C9H6O2 (P-1): theory against experiment

Volume
- calculated, r²SCAN+rVV10: 9.73 Å³/atom
- lab: 10.64 Å³/atom (293 K, diffraction)